Q: What does r2SCAN give for MgLa2TiO6 [R-3]?
A: The volume per atom is 12.1 Å^3/atom.
Measurements on MgLa2TiO6 (P21/c) find a volume of 12.10 Å³/atom (diffraction).

Q: What does HSE06+D3 give for SbSBr (antimony sulfobromide) [P3m1]?
A: The theoretical smallest valence-to-conduction band gap at the same k-point is 2.016 eV and the median photon energy hν for optical transitions is 4.897 eV.
In experiments on SbSBr (Pnma), the band gap is 2.2 eV.

Task: estimate the SCAN result for Sc2In2GaN5 [R3m] (under 10 GPa).
Answer: average electron effective mass 0.53 m₀

Task: estimate the r2SCAN result for PdTe2 (palladium ditelluride) [Pa-3].
Answer: bulk modulus K 77 GPa
Measurements on PdTe2 (trigonal CdI2 type, P-3m1) find a bulk modulus of 102 GPa (high-pressure X-ray diffraction).

Q: What does HSE06 give for ThBi [P63/mmc]?
A: The E_form is -0.72 eV per atom.

Q: What does r2SCAN give for Ni4SiGe [Pmn21]?
A: The elastic Debye temperature θD is 406.7 K.

Task: estimate the SevenNet-0 (machine-learned potential) result for InNiSb [F-43m].
Answer: E_form -0.20 eV per atom

Task: estimate the PET-OMAD-S (machine-learned potential) result for NaAgTa2N4 [C2] (C2 atomic arrangement).
Answer: bulk modulus K 96 GPa

Task: estimate the SCAN result for NbIr2Al [Fm-3m] (remark: doubtful: it includes the strain energy of another functional's geometry).
Answer: E_form -0.66 eV per atom

Task: estimate the PET-OMAD-S (machine-learned potential) result for HfV2C2 [C2/m] (Immm atomic arrangement).
Answer: volume per atom 11.9 Å^3/atom

Q: What does PBEsol give for In8Ge3 [C2/m]?
A: The volume per atom is 23.3 Å^3/atom.

Q: What does PET-MAD-S 1.6 (machine-learned potential) give for InTlF6 [P-3] (remark: doubtful: it relaxed to a cell whose proportions differ from the given one's by over 8%)?
A: The aggregate shear-wave velocity VS is 1.731 km/s and the elastic Debye temperature θD is 231.7 K.